Computed values

r²SCAN run on Mn (space group Fm-3m), (111) surface, 14.0 Å film (remark: doubtful) finished: theoretical band gap = 0.0 eV; vs experimental value: bulk Mn (β, P4132): band gap = 0 eV (metallic, no gap)
HSEsol run on NbSTe, ultrathin sheet finished: theoretical band gap = 0.0 eV
HSE06@PBE run on SrCaBrCl3 (space group R3m) finished: theoretical band gap = 6.0 eV
HSE06@PBE run on Sb2SeSI2 (space group Pmc2_1) finished: theoretical band gap = 1.9 eV
HSE06 run on cobalt tantalate (space group P4_2/mnm) finished: theoretical band gap = 3.8 eV; vs experimental value: optical gap = 3.22 eV (taking the gap as direct, at an unstated temperature, by diffuse reflectance, on a powder)
HSE06@PBE run on MgCdCl4, sheet finished: theoretical band gap = 5.7 eV
PBE run on CuNiTe2, (10-10) film, about 7 Å thick finished: theoretical band gap = 0.0 eV
r²SCAN run on PbSnO2 (space group P4mm), ultrathin sheet, 1 layer finished: theoretical band gap = 3.0 eV
HSEsol run on LiC (space group Immm) finished: theoretical band gap = 4.7 eV
r²SCAN+rVV10 run on δ-tungsten mononitride finished: theoretical band gap = 0.0 eV
PBE0@PBE run on Ag2ZnSnO4 (space group C2/m) finished: theoretical band gap = 2.1 eV
HSE06@PBE run on Mg2PCl (11-20) surface (space group P3m1), 11.9 Å film finished: theoretical band gap = 2.3 eV
SCAN run on BN (space group P-6m2), sheet, 1 layer finished: theoretical band gap = 5.2 eV; vs experimental value: BN (P-6m2): optical gap = 6.15 eV (nanostructure, 1 layer, 4 K, deep-UV reflectance contrast)
PBE0@PBE run on yttrium niobate (space group P2/c) finished: theoretical band gap = 6.1 eV; vs experimental value: YNbO4 (monoclinic fergusonite, C2/c): band gap = 4.55 eV (powder, UV-vis diffuse reflectance)
HSE06@PBE run on ordered Mg0.5Zn0.5O (11-20) surface (space group R3m), 8.1 Å film finished: theoretical band gap = 3.7 eV; vs experimental value: Mg0.5Zn0.5O (alloy, P63mc): band gap = 4.5 eV (film)
PBE run on Na2LiRh3O6 (space group C2/m) finished: theoretical band gap = 1.2 eV